Calculated properties

Au4PdSr (space group No. 187) was studied in HSE06, where its theoretical energy gap equals 0.00 eV.
AgW3 (space group No. 71) was studied in EAM (force field) (remark: doubtful: it relaxed to a cell whose proportions differ from the given one's by over 8%), where its shear modulus (VRH average) equals 112.8 GPa, its Young's modulus E in the Hill approximation equals 297.5 GPa, its Poisson's ratio (Voigt–Reuss–Hill average) equals 0.319, its longitudinal acoustic velocity (polycrystalline average) equals 5.074 km s⁻¹, its transverse wave speed cT in a polycrystalline solid equals 2.616 km s⁻¹ and its Debye temperature from elastic constants equals 341.8 K.
ZrCa6Se8 (space group No. 225) was studied in PET-OMat-S (machine-learned potential), where its volume equals 27.7 Å³ per atom.
Within r2SCAN+D3(BJ), Sn2Al3RhTi3 (space group No. 189) is found to have a volume of 17.3 Å³ per atom.
Rb2MgCaI6 (space group No. 6) was studied in r2SCAN+rVV10, where its lowest optical-branch frequency at the BZ center (negative for an imaginary mode) equals 26.47 cm^-1.
silver gallium telluride (space group No. 160) (same cell size and shape as AgInTe2) was studied in WC, where its electronic density of states near the Fermi level (within about 0.2 eV) equals 0.287 states/eV per atom and its mean magnitude of the group velocity on the Fermi surface equals 3.151 10⁵ m/s.
FeGa2AsS3 (space group No. 8) was studied in MGGAC (remark: not the ground state), where its magnetic moment per atom equals 0.71 μB per atom.
Within HISS, MnRh2Al3 (space group P4/mmm) is found to have a magnetic moment per atom of 0.54 μB per atom.
LaPt2Zn3 (space group P6/mmm) was studied in r2SCAN, where its basal-plane resistivity due to electron-phonon scattering at 300 K equals 25.96 micro-ohm cm, its c-axis ρe-ph at 300 K equals 6.356 micro-ohm cm, its EPC constant λ equals 0.402 and its mean free path of electrons at 300 K equals 9.148 nm.
InMn2AgTe4 (space group No. 121) (-0.75% (001) biaxial strain) was studied in MACE-MPA-0+D3(BJ) (machine-learned potential), where its strain energy per atom equals 0.372 meV atom⁻¹ and its average in-plane stress (tensile positive) equals -0.255 GPa.
8H-zinc(II) sulfide ((11-20)-plane biaxial strain: +1.6%, cell clamped out of plane) was studied in r2SCAN+D4, where its average electronic part of the relative permittivity equals 5.422 and its mean long-wavelength refractive index equals 2.329. In experiments on unstrained ZnS (F-43m), the electronic permittivity is 5.13. In experiments on unstrained ZnS (phase not stated), the refractive index is 2.356 (298 K).
Within MACE-MPA-0 (machine-learned potential), Cu2AgPS4 (space group No. 31) is found to have a volume of 19.0 Å³ per atom.